Simulation summary

Within GGA-PBE, NbSi6C7 (R3m) is found to have an electronic density of states near the Fermi level (within about 0.4 eV) of 0.178 states/eV per atom. Al6 Co1 Ni1 Ru4 (Cmmm) (+2% isotropic strain within the (001) plane) was studied in GGA-PBEsol (remark: doubtful), where its electronic density of states near the Fermi level (within about 0.4 eV) equals 0.544 states/eV per atom, its spin polarization around the Fermi energy equals -4.95 % and its maximum spin magnetic moment on a single atom equals 0.195 μ_B. In the lab, MgV2O4 (Fd-3m) shows an ordered moment of 0.47 μB (for V, the component along c, at a low temperature, by neutron diffraction, on a single crystal). spinel MgV2O4 was studied in PBE+U (remark: not the ground state), where its electronic density of states near the Fermi level (within about 0.4 eV) equals 0.413 states/eV per atom, its spin polarization around the Fermi energy equals 100 % and its maximum spin magnetic moment on a single atom equals 1.892 μ_B. Ge7 Zr10 (P-31m) (in the unit cell of Zr10Sn7) was studied in BLYP, where its electronic density of states near the Fermi level (within about 0.4 eV) equals 0.676 states/eV per atom. Within GGA-PBE, Fe2ScIn3S8 (R-3m) is found to have an electronic density of states near the Fermi level (within about 0.4 eV) of 0.387 states/eV per atom, a spin polarization around the Fermi energy of -97.57 % and a maximum spin magnetic moment on a single atom of 3.267 μ_B. W5N6 (P63/mcm) was studied in LDA, where its electronic density of states near the Fermi level (within about 0.4 eV) equals 0.161 states/eV per atom. Within r²SCAN, γ-Nb5Si3 (remark: doubtful: the average over energy may be far from the value at the Fermi level itself, and can even change the other way) is found to have an electronic density of states near the Fermi level (within about 0.4 eV) of 0.642 states/eV per atom. LiCuTi4S8 (F-43m) (+2% uniaxial strain along [111], other dimensions held) was studied in GGA-PBEsol (remark: doubtful), where its electronic density of states near the Fermi level (within about 0.4 eV) equals 0.499 states/eV per atom. Within rev-vdW-DF2, C4 Ge2 Pb3 Si3 (P3m1) (under uniaxial strain of -1% in the [1-100] direction) is found to have an electronic density of states near the Fermi level (within about 0.4 eV) of 0.185 states/eV per atom, a ΔE vs. the undeformed cell of 0.644 meV/atom and a tension-positive uniaxial stress of -1.280 GPa. Within GGA-PBE, La1 Pt2 Zn1 (P63/mmc) (remark: doubtful: the average over energy may be far from the value at the Fermi level itself, and can even change the other way) is found to have an electronic density of states near the Fermi level (within about 0.4 eV) of 0.456 states/eV per atom. Sb2AlP3 (Cm) was studied in GGA-PBEsol, where its electronic density of states near the Fermi level (within about 0.4 eV) equals 0.304 states/eV per atom. Within GGA-PBEsol, Fe3CoNi8 (P2/m) is found to have an electronic density of states near the Fermi level (within about 0.4 eV) of 0.838 states/eV per atom, a spin polarization around the Fermi energy of -55.53 % and a maximum spin magnetic moment on a single atom of 2.894 μ_B. Within GGA-PBEsol, O8 Ru3 W1 (Pmmm) ((001)-plane biaxial strain: +1%, cell clamped out of plane) is found to have an electronic density of states near the Fermi level (within about 0.4 eV) of 0.755 states/eV per atom, a ΔE vs. the undeformed cell of 4.250 meV/atom and a mean in-plane normal stress in the tension-positive convention of 6.894 GPa. Si2 Ta1 Ti3 Zn2 (Fmm2) was studied in GGA-PBE, where its electronic density of states near the Fermi level (within about 0.4 eV) equals 0.654 states/eV per atom. Within r2SCAN+rVV10, Ta1 Te2 (Pa-3) is found to have an electronic density of states near the Fermi level (within about 0.4 eV) of 1.087 states/eV per atom. PdNi6AgIn4 (Pmm2) (+0.75% biaxial strain in the (001) plane) was studied in GGA-PBEsol, where its electronic density of states near the Fermi level (within about 0.4 eV) equals 0.769 states/eV per atom. TaNb2WO8 (P-1) (-2% uniaxial strain along [010]) was studied in GGA-PBEsol, where its electronic density of states near the Fermi level (within about 0.4 eV) equals 0.419 states/eV per atom, its ΔE vs. the undeformed cell equals 4.378 meV/atom and its tension-positive uniaxial stress equals -6.405 GPa. Within rev-vdW-DF2, Cu1 Mn1 Sb1 (I-4m2) (+2% isotropic strain within the (100) plane) (remark: doubtful: the average over energy may be far from the value at the Fermi level itself, and can even change the other way) is found to have an electronic density of states near the Fermi level (within about 0.4 eV) of 0.423 states/eV per atom. Ni3S4 (Fd-3m) was studied in GGA-PBEsol, where its electronic density of states near the Fermi level (within about 0.4 eV) equals 0.577 states/eV per atom. ordered HfMoS1.5Te2.5 (Pm) was studied in r2SCAN+D3(BJ), where its electronic density of states near the Fermi level (within about 0.4 eV) equals 0.336 states/eV per atom. Within r²SCAN, GaB5N4As2 (P3m1) (remark: doubtful) is found to have an electronic density of states near the Fermi level (within about 0.4 eV) of 0.100 states/eV per atom. Al4 Ti3 W9 (C2) (+1.6% isotropic strain within the (001) plane) was studied in revTPSS, where its electronic density of states near the Fermi level (within about 0.4 eV) equals 0.725 states/eV per atom. Within GGA-PBEsol, ordered Hf3Ta0.5Nb0.5C4 (C2/m) is found to have an electronic density of states near the Fermi level (within about 0.4 eV) of 0.224 states/eV per atom. In2 Ni8 Se1 (P4/mmm) was studied in LDA, where its electronic density of states near the Fermi level (within about 0.4 eV) equals 0.653 states/eV per atom.